TiVO4 (space group Cmmm), +1.6% biaxial strain in the (100) plane, other dimensions held by PBE → density of states within about 0.2 eV of the Fermi level 0.500 states/eV per atom, spin polarisation near the Fermi level 99.72 %, largest spin moment on one atom 0.842 μB
Al2Se3 (aluminum selenide) (space group P61) by PBEsol → density 3.991 g/cm³, mean distance to the nearest neighbour 2.394 Å, lattice constant a 6.812 Å, lattice constant c 18.07 Å, mean distance from the Al site to its first shell of neighbours 2.469 Å [experiment: Al2Se3 (wurtzite, P63mc): density 3.9 g/cm³]
Ge5Si11 (space group Pm), +1% biaxial strain in the (001) plane by r2SCAN → longest distance from Ge to its first shell of neighbours 2.442 Å, strain normal to the (001) plane -0.370 %
ordered W0.5Mo0.5S2 (space group R3m), under biaxial strain of +1% in the (0001) plane by GFN1-xTB (tight binding) (remark: doubtful: it relaxed to a cell whose proportions differ from the given one's by over 8%) → hole mass (harmonic mean over directions) 0.627 m_e, energy relative to the unstrained cell 2.202 meV/atom, mean in-plane stress, positive in tension 2.046 GPa
SSeW (space group P3m1), +1.5% uniaxial strain parallel to [11-20] by HSE06@PBE → calculated band gap 1.11 eV [experiment: SSeW (P3m1): optical gap 1.9 eV (film, 1 layer, 0 K, photoluminescence)]
TaRuCN (space group P4/mmm) by r2SCAN → formation energy -0.12 eV/atom
K5Cl4I (space group P4/mmm) by PBE → volume 34.6 Å³/atom
Fe2MnNi6Pt3 (space group Pmm2), under biaxial strain of +2.4% in the (100) plane by MACE-MPA-0 (machine-learned potential) → volume 12.9 Å³/atom
F6MgPb2 (space group P-3m1) by PET-MAD-S 1.6 (machine-learned potential) (remark: without LO-TO splitting) → highest zone-center phonon 534 cm-1
cinnabar-type cadmium telluride, in the HgTe lattice by r2SCAN → shear modulus (Hill average) 17.33 GPa, Young's modulus (Hill average) 45.00 GPa, elastic constant C11 56.98 GPa, elastic constant C12 21.98 GPa, elastic constant C13 28.92 GPa, elastic constant C33 63.56 GPa [experiment: unstrained CdTe (F-43m): shear modulus 14.2 GPa, Young's modulus 36.5 GPa (polycrystal, 298 K, hot-pressed)]
RhPt2 (space group P-3m1), +0.75% biaxial strain in the (0001) plane by CHGNet 0.3.0 (machine-learned potential) (remark: without LO-TO splitting) → highest zone-center phonon 155 cm-1
BiFe2LaO6 (space group R32) by PBEsol → formation energy -1.88 eV/atom
TaNbCN (space group P-6m2), +2% biaxial strain in the (0001) plane by PBE → calculated band gap 0.00 eV
In2GaAlN4 (space group Cm) by PBEsol → calculated band gap 0.73 eV
ordered Ga0.25Al0.75Sb0.5As0.5 (space group Pm), +2% strain along [010], no Poisson relaxation by HSE06@PBE → calculated smallest direct gap 0.924 eV
HfTiO4 (space group I41md), +1.5% biaxial strain in the (001) plane by SevenNet-0 (machine-learned potential) → energy relative to the unstrained cell 4.875 meV/atom, mean in-plane stress, positive in tension 4.327 GPa